DFT results

| Crystal | Space group | System | Method | Remark | Result | experiment |
|---|---|---|---|---|---|---|
| K2CaBr4 | - | (100) film, about 12 Å thick (on the ordered crystal's own axes) | hybrid DFT (HSE06) | - | calculated lowest direct band-gap energy E_dir 5.332 eV | - |
| Ba2MgP2 | Cmc21 | - | BEEF-vdW | doubtful: it includes the strain energy of another functional's geometry | ΔHf -1.04 eV per atom | - |
| MoCo3Si5 | P3m1 | (11-20) surface, 7.5 Å film | DFT (PBEsol) | doubtful: the k-mesh, or the interpolation on it, may be too coarse | work function 4.88 eV | - |
| Nb4Pt5Sn5 | #1 | aluminum atom occupying a platinum lattice site (Al_Pt) (7-fold site), 1 out of 10 | DFT (PBEsol) | - | substitution energy 3.52 eV | - |
| ZrTi2Sn2S10 | P3m1 | neutral O interstitial, 45-atom cell, from the pure elements | vdW-DF | doubtful: it includes the strain energy of another functional's geometry | ΔEf -0.88 eV | - |
| SrRu2Ge2(101) slab | #139 | 4.0 Å thick | PBEsol+DMFT | - | largest persistent d-electron local moment in the paramagnet 0.226 μ_B; instantaneous d-shell moment (maximum over sites) 1.471 μ_B; quasi-particle mass in units of the bare band mass 1.266 | - |
| CaFe4Al8 | #12 | neutral boron interstitial defect (B_i), simulation box of 26 atoms | DFT (PBEsol) | - | DOS within ~0.4 eV of EF 0.552 states/eV per atom; spin polarisation near the Fermi level -25.44 %; total spin moment per cell 9.952 μ_B; highest spin moment of any atom 1.394 μ_B | - |
| Li4CuNCl2 | #71 | - | DFT (r2SCAN) | - | ΔHf -1.19 eV per atom | - |
| wurtzite-stannite Li2CdGeS4 | - | - | HSEsol | - | calculated band gap 3.37 eV | band gap 3.15 eV |
| Zr2VCo3(10-10) slab | #194 | 13.0 Å thick | DFT (r2SCAN) | - | surface formation energy 2.43 J m-2 | - |
| CaLaZnIn | - | (110)-cut slab, ~8 Å thick, outermost Ca replaced by Sr | DFT (PBEsol) | - | work function 3.16 eV | - |
| Cs2TiF6(110) slab | #225 | 12.7 Å thick | hybrid DFT (HSE06) | - | valence band maximum below the vacuum level 9.65 eV | - |
| TaPt2S5Te | Cm | - | rev-vdW-DF2 | - | DOS within ~0.4 eV of EF 0.287 states/eV per atom | - |
| NbMoS2Se2 | #187 | tungsten atom occupying a molybdenum lattice site (W_Mo), 1 out of 4 | r2SCAN+D3(BJ) | - | lattice parameter a 3.320 Å; c lattice constant 12.51 Å; average distance from the dopant site to its 6 nearest neighbors 2.528 Å; volume change per atom 0.143 % | - |
| BaAgVTe3(100) slab | #11 | 7.8 Å thick | HISS | - | EA 3.77 eV | - |
| Ge15C | P1 | neutral Ge vacancy (site 3 of 15), 32-atom cell, Ge-rich | DFT-LDA | doubtful: it includes the strain energy of another functional's geometry | ΔEf 2.06 eV | - |
| TiZnGa(11-20) slab | #187 | 12.5 Å thick | DFT (r2SCAN) | - | DOS within ~0.2 eV of EF 0.515 states/eV per atom | - |
| BaBi2O6(10-11) slab | #162 | 14.8 Å thick | DFT-LDA | - | EA 5.84 eV | - |
| GaAl4AsSb4 | R3m | - | DFT (r2SCAN) | - | atomic volume 28.1 Å³ per atom | - |
| ZrPd2Cu | #59 | - | MACE-MPA-0 (machine-learned potential) | - | Hill shear modulus 57.72 GPa; Hill Young's modulus EH 153.8 GPa; ν (Hill average) 0.332; polycrystalline longitudinal sound velocity 4.912 km/s; transverse elastic wave velocity in the polycrystal 2.463 km/s; elastic-constant Debye temperature TD 326.1 K | - |
| InSbSSe2 | #156 | freestanding sheet, 2-layer slab | DFT-LDA | - | me* 0.20 m₀ | - |
| WMo2VTe8 | #187 | niobium atom occupying a tungsten lattice site (Nb_W), 1 out of 4 | vdW-DF2 | doubtful: the moment doesn't fit the electron count, so bands are partly filled on this k-mesh | total spin moment per cell 4.191 μ_B; highest spin moment of any atom 0.964 μ_B | - |
| Na3InP2O8 | #12 | neutral vacancy on the sodium sublattice (V_Na) (6-fold site), simulation box of 42 atoms | DD-RSH-CAM | - | calculated maximum bandgap in the neighbourhood of the Fermi energy 6.167 eV; calculated energy separation between the highest filled and lowest empty states 0.478 eV; total spin moment per cell 1 μ_B; highest spin moment of any atom 0.310 μ_B | - |
| wolframite-type GaTaO4 | - | nickel atom occupying a tantalum lattice site (Ni_Ta), 1 out of 4 | r2SCAN-L | - | calculated maximum bandgap in the neighbourhood of the Fermi energy 2.284 eV; calculated energy separation between the highest filled and lowest empty states 0.000 eV | undoped GaTaO4 (P2/c): band gap 4.61 eV (powder, diffuse reflectance) |
| ScSn3 | #194 | - | hybrid DFT (HSE06) | - | DOS within ~0.4 eV of EF 0.449 states/eV per atom | - |
| MgYHgTl | F-43m | - | DFT-LDA | - | calculated band gap 0.00 eV | - |
| Sc3Pt7Si4 | #2 | neutral vacancy on the platinum sublattice (V_Pt) (next to 5 Pt, 4 Sc and 3 Si), 28-atom supercell, elemental reference states | hybrid DFT (HSE06) | doubtful: it includes the strain energy of another functional's geometry | ΔEf 2.48 eV | - |
| FePt4Zn | P4/mmm | (110) surface, 5.8 Å film | hybrid DFT (HSE06) | - | DOS within ~0.2 eV of EF 0.407 states/eV per atom; spin polarisation near the Fermi level -18.23 %; highest spin moment of any atom 3.772 μ_B | - |
| TaWSSe3 | P-6m2 | neutral Se vacancy (site 2 of 3), 36-atom cell, from the pure elements | r2SCAN+rVV10 | - | ΔEf 2.48 eV | - |
| Ni2GaS3 | Cc | - | MACE-MPA-0 (machine-learned potential) | without LO-TO splitting | highest-frequency Γ mode without LO–TO splitting 325 cm-1 | - |
| Pb2CdSe2Te(010) slab | #71 | 12.1 Å thick | MS-B86bl | - | calculated band gap 0.34 eV | - |
| Au7Ag2 | #162 | cadmium atom occupying a gold lattice site (Cd_Au) (next to 6 Ag and 6 Au), 1 out of 21 | SevenNet-l3i5 (machine-learned potential) | - | substitution energy -0.29 eV | - |